HSE run on GeS, Te_S in a sheet, 1 in 16 finished: calculated largest gap near EF = 1.704 eV, calculated occupied-unoccupied gap = 1.704 eV
HSE run on GeSiO₄ in P2/c, no. 13, V_Ge⁰, 24-atom cell finished: calculated largest gap near EF = 2.409 eV, calculated occupied-unoccupied gap = 0.483 eV, cell spin magnetic moment = 4 μ_B, maximum atom-resolved spin moment = 0.642 μ_B
HSE06@PBE run on Mg₂AlNbO₆ in R3, no. 146, V_O⁰ (site 2 of 2), 40-atom cell finished: calculated largest gap near EF = 3.623 eV, calculated occupied-unoccupied gap = 2.014 eV
GGA-PBEsol run on K₃NbO₈ in I4̄2m, no. 121, V_K⁰ (12-fold site), 24-atom cell finished: calculated largest gap near EF = 2.641 eV, calculated occupied-unoccupied gap = 0.000 eV
r2SCAN+rVV10 run on Al₂AsSb in P3m1, no. 156 finished: calculated largest gap near EF = 0.735 eV, calculated occupied-unoccupied gap = 0.735 eV
HSE06@PBE run on hexagonal La2O3 in P-3m1 finished: calculated largest gap near EF = 5.623 eV, calculated occupied-unoccupied gap = 5.623 eV [observed: band gap 6.0 eV (indirect, approximate)]
PBE0@PBE run on willemite-II Si3N4 in I-43d, C substituting for N, 1 in 16 (remark: doubtful) finished: calculated largest gap near EF = 2.977 eV, cell spin magnetic moment = 1 μ_B [observed: undoped Si3N4 (cubic spinel, Fd-3m): band gap 4.8 eV (powder, soft X-ray absorption and emission spectroscopy)]
HSE06@PBE run on GeSi₄C₅ in P3m1, no. 156, V_C⁰ (site 1 of 5), 40-atom cell finished: calculated largest gap near EF = 1.067 eV, calculated occupied-unoccupied gap = 0.442 eV
PBE+D3 run on GaAl4As5 in Cm, neutral As vacancy (site 2 of 5), 30-atom cell (remark: doubtful: the moment doesn't fit the electron count, so bands are partly filled on this k-mesh) finished: calculated largest gap near EF = 0.541 eV, calculated occupied-unoccupied gap = 0.000 eV
PBE+D3(BJ) run on AlB₃N₄ in P4̄m2, no. 115, Hg_B (site 2 of 2), 16.7% Hg (remark: doubtful: the moment doesn't fit the electron count, so bands are partly filled on this k-mesh) finished: calculated largest gap near EF = 1.970 eV, calculated occupied-unoccupied gap = 0.000 eV
PBE+D3 run on Mg2PCl in P3m1, neutral Cl vacancy, 36-atom cell (remark: doubtful: a missing or small moment may come from starting with too little spin, or none) finished: calculated largest gap near EF = 0.888 eV, calculated occupied-unoccupied gap = 0.000 eV
HSEsol run on AlBP₂ in P4̄m2, no. 115 finished: calculated largest gap near EF = 1.276 eV, calculated occupied-unoccupied gap = 1.276 eV